Computed values

Task: estimate the r2SCAN result for Sr2MgMn2As2O2 in I4/mmm.
Answer: ρ 5.12 g/cm^3, decomposition energy ΔE<sub>d</sub> (compound minus competing phases) -6 meV per atom and crystal binding energy relative to isolated atoms 4.42 eV atom⁻¹

Task: estimate the r2SCAN+rVV10 result for the (0001) surface plane of MnNb<sub>3</sub>Se<sub>8</sub> in R3m.
Answer: surface energy γ 0.20 J/m^2

When GeNiTi (NiTiSi type, Pnma) is measured, the density is 7.11 g/cm³ (293 K, X-ray density, X-ray diffraction).
Q: What does r2SCAN give for GeNiTi half-Heusler?
A: The ρ is 6.71 g/cm^3, the decomposition energy ΔE<sub>d</sub> (compound minus competing phases) is -140 meV per atom and the crystal binding energy relative to isolated atoms is 5.15 eV atom⁻¹.

Task: estimate the r2SCAN result for FeO3 in Im-3.
Answer: maximum on-site magnetic moment 3.66 μB, magnetisation μ<sub>0M</sub> 0.00 T and ferromagnetic stabilization energy relative to the lowest competing magnetic order -242 meV per magnetic atom

In experiments on Li2HfTeO6 (R3), the band gap is 3.98 eV (powder).
Task: estimate the HSE06 result for Li2HfTeO6 in R3.
Answer: computed electronic band gap 5.15 eV

Task: estimate the revTPSS result for Fe<sub>4</sub>Ga<sub>3</sub>Ge in Im-3m.
Answer: ρ 9.13 g/cm^3 and density of states at the Fermi level 0.92 per eV per atom

Task: estimate the r2SCAN result for CuMn<sub>3</sub>Po<sub>4</sub> in I-42m.
Answer: shear modulus 7 GPa and Young's modulus E 21 GPa

Task: estimate the r2SCAN result for Ag<sub>2</sub>AlGaO<sub>4</sub> in C2/m.
Answer: ρ 6.81 g/cm^3, decomposition energy ΔE<sub>d</sub> (compound minus competing phases) 4 meV per atom and crystal binding energy relative to isolated atoms 4.74 eV atom⁻¹

Task: estimate the r2SCAN+rVV10 result for AgGa2As in P3.
Answer: ρ 6.72 g/cm^3, decomposition energy ΔE<sub>d</sub> (compound minus competing phases) 62 meV per atom, crystal binding energy relative to isolated atoms 3.24 eV atom⁻¹ and density of states at the Fermi level 0.16 per eV per atom

Q: What does r2SCAN+rVV10 give for Nb<sub>2</sub>Ni<sub>3</sub>P<sub>4</sub> in P2/m?
A: The magnetic moment is 0.00 μB per atom.

Q: What does r2SCAN+DMFT at 600 K with a fixed double counting, paramagnetic give for Fe3RuAl4 in I4/mmm (double counting: fixed, bands: r2scan, kelvin: 600)?
A: The gap in the paramagnetic DMFT spectral function is 0.0 eV, the max. long-lived local moment m<sub>z</sub> (DMFT, PM phase) is 0.91 μB and the largest equal-time local moment along one axis in DMFT is 1.83 μB.

Task: estimate the r2SCAN+rVV10 result for Sc2S5 in P-1.
Answer: formation energy -1.41 eV atom⁻¹